First-principles data

Task: estimate the DFT (LDA) result for the neutral point defect Au_i in AuI4O12Rb (P1) (36-atom supercell, referenced to the pure elements) (remark: doubtful: it includes the strain energy of another functional's geometry).
Answer: formation energy 1.13 eV

Q: What does DFT (r2SCAN) give for the neutral point defect Li_i in BrClK6O2 (Cmmm) (30-atom simulation cell)?
A: The maximum host-atom displacement Δr_max is 1.958 Å.

Q: What does DFT (r2SCAN) give for Hf4N4Zr (I4/m)?
A: The lattice parameter along the a axis is 7.203 Å and the lattice parameter c is 4.504 Å.

Task: estimate the DFT (r2SCAN) result for plutonium dodecaboride (Fm-3m).
Answer: DOS near E_F (about ±0.4 eV) 0.149 states/eV per atom, spin polarization P close to the Fermi level 13.43 % and largest local magnetic moment (spin contribution) 4.468 μ_B

Task: estimate the rev-vdW-DF2 result for Mg substituting for Sn in BaNi2SnSb (P4/nmm) (25% Mg).
Answer: DOS near E_F (about ±0.4 eV) 0.791 states/eV per atom

Task: estimate the DFT (PBEsol) result for the (110) face of BeMgSe2 (I-42d) (slab thickness = 6.0 Å).
Answer: electron affinity χ 3.57 eV

Task: estimate the rVV10 result for the neutral point defect Sn_Te (site 2 of 2) in S3Se3Sn4Te2 (Pm) (24-atom simulation cell).
Answer: DOS near E_F (about ±0.4 eV) 0.301 states/eV per atom

Q: What does HSE12s give for the (001) surface of Ag4Al7 (C2/m) (13.1 Å film)?
A: The calculated band gap is 0.00 eV.

Q: What does DFT (LDA) give for the neutral point defect Vac_Zn in AlCaCuZn (R3m) (32-atom simulation cell)?
A: The DOS near E_F (about ±0.4 eV) is 0.431 states/eV per atom.

Q: What does GW (G₀W₀@PBE) give for a sheet of ZrSn2S6 (P-31m) (2 layers)?
A: The calculated band gap is 2.13 eV.

Task: estimate the r2SCAN+D3(BJ) result for Br2Nb6Pd3S16 (Cm) (dopants close together).
Answer: lattice parameter along the a axis 12.06 Å, lattice parameter b 9.885 Å, lattice parameter c 10.10 Å and d_min(Br–Br) 3.121 Å

Experimentally, ScNbO4 (P2/c) has an optical gap of 4.8 eV (from a fit with excitons, not a Tauc plot, at room temperature, by diffuse reflectance, on a powder).
Q: What does DFT (PBEsol) give for the point defect Re_Nb in monoclinic wolframite scandium niobate (with 12.5% rhenium)?
A: The calculated largest energy gap near the Fermi level is 2.437 eV and the calculated occupied-unoccupied gap is 0.176 eV.